Simulation summary

| formula | symmetry | system | method | remark | calculated smallest direct gap [eV] | observed |
|---|---|---|---|---|---|---|
| beta-Ga$_2$O$_3$(100) | - | film thickness 11.9 Å | revPBE+D3(BJ) | - | 2.343 | bulk Ga2O3 (β, C2/m): smallest direct gap 4.9 eV (ARPES) |
| SnSi$_5$(11$\bar{2}$0) | P3m1 | d$_{slab}$ = 6.0 Å, hydrogen termination | PBEsol | - | 1.395 | - |
| rock-salt RbBr(001) | Fm$\bar{3}$m | film thickness 10.2 Å | PBE | - | 4.185 | bulk RbBr (Fm-3m): band gap 7.7 eV (single crystal) |
| HgTe(10$\bar{1}$0) | P3$_2$21 | film thickness 17.8 Å | HSE06@PBE | - | 1.343 | bulk HgTe (F-43m): band gap 0.0 eV (300 K) |
| SiO$_2$(010) | Cc | film thickness 12.8 Å | HSE06@PBE | - | 3.748 | bulk SiO2 (P42/mnm): optical gap 8.75 eV (single crystal, 290 K, optical absorption threshold) |
| ZnCdMgO$_3$(010) | Cm | film thickness 10.0 Å | HSE06@PBE | - | 2.884 | - |
| ordered PbS$_{0.5}$Se$_{0.5}$(11$\bar{2}$0) | R$\bar{3}$m | film thickness 8.6 Å | HSE06 | - | 1.960 | bulk PbS0.5Se0.5 (alloy, Fm-3m): band gap 0.33 eV (300 K) |
| ZnGeN2 | R3m | (11-20) surface, 9.5 Å film | PBEsol | - | 0.352 | bulk ZnGeN2 (Pna21): band gap 3.2 eV (powder, diffuse reflectance at room temperature) |
| diamond cubic Si | Fd-3m | (111) surface, 6.3 Å film, hydrogen-capped | revTPSS | - | 2.070 | bulk Si (diamond, Fd-3m): smallest direct gap 3.4 eV (approximate) |
| ordered Ba$_{0.5}$Sr$_{0.5}$F$_2$ | R$\bar{3}$m | - | HSE06@PBE | - | 8.615 | - |
| ScPO4 | I-4 | (100) surface, 14.3 Å film | PBE | - | 2.736 | - |
| Al2PAs | R3m | (11-20) surface, 11.9 Å film | HSEsol | - | 2.184 | - |
| KCl | - | - | r²SCAN+D3(BJ) | - | 5.953 | band gap 8.7 eV (rock salt, mostly low-temperature values) |
| M-type TaLuO$_4$ | - | - | HSE06@PBE | - | 6.096 | - |
| ordered Cd$_{0.5}$Zn$_{0.5}$S | - | (11$\bar{2}$0) thin film, slab thickness of about 8 Å, indexed in the ordered cell, S atoms nearest the surface replaced with Se | PBEsol | - | 2.111 | - |
| B$_2$PSb | P3m1 | - | HSE03 | - | 1.666 | - |
| BiScSb$_2$Te$_6$ | Cm | - | r²SCAN+rVV10 | - | 0.730 | - |
| orthorhombic GeSe | - | - | HSE06@PBE | - | 1.505 | smallest direct gap 1.15 eV (single crystal, room-temperature absorption) |
| BiSbTe3 | P21/m | sheet, 2 layers | PBE0@PBE | - | 1.235 | - |
| HfSSe | P$\bar{3}$m1 | two-dimensional structure, 2-layer stack | PBE0@PBE | - | 3.214 | - |
| wurtzite CdTe | - | - | HSE06@PBE | - | 1.289 | CdTe (P63mc): band gap 1.47 eV (film, UV-Vis absorption) |
| rock-salt PbTe | Fm-3m | (001) surface, 12.9 Å film | HSE06 | doubtful: the k-points may have missed a band edge, or a crossing of bands | 1.636 | bulk PbTe (rocksalt, Fm-3m): smallest direct gap 0.32 eV (300 K) |
| wurtzite AlAs | P63mc | (11-20) surface, 12.0 Å film | PBE0@PBE | - | 2.920 | bulk AlAs (F-43m): smallest direct gap 3.01 eV (300 K) |
| SnGe3I8 | R-3m | - | PBE0@PBE | - | 3.091 | - |
| ordered Hf$_{0.5}$Zr$_{0.5}$O$_2$(100) | Pmmn | film thickness 5.4 Å | HSE06@PBE | - | 4.428 | - |
| PtPdSe$_2$S$_2$ | P$\bar{1}$ | two-dimensional structure, 1-layer | HSE06@PBE | - | 2.259 | - |
| MoSTe | R3m | - | LDA | - | 1.409 | - |
| SnTiS$_4$(110) | Imma | film thickness 10.0 Å | LDA | - | 0.784 | - |
| GaAlNP | R3m | (11-20) surface, 5.3 Å film | WC | - | 0.799 | - |
| Si$_2$Ge$_2$H | - | two-dimensional structure | LDA | - | 0.821 | - |
| ScAlN2 | P4/mmm | (110) surface, 10.7 Å film | PBE | - | 1.323 | - |
| ZrGeO$_4$(100) | Cmmm | film thickness 9.8 Å | HSE06@PBE | - | 2.387 | - |